How well do first-principles methods describe C7H11NO5 (P-1)?

Volume
- calculated, SevenNet-l3i5+D3(BJ) (machine-learned potential): 8.466 Å³/atom
- calculated, r²SCAN+D3(BJ): 8.571 Å³/atom
- calculated, HSE06+D3(BJ): 8.823 Å³/atom
- calculated, r²SCAN+rVV10: 8.48 Å³/atom
- calculated, rVV10: 8.699 Å³/atom
- experiment: 9.05 Å³/atom (295 K, diffraction)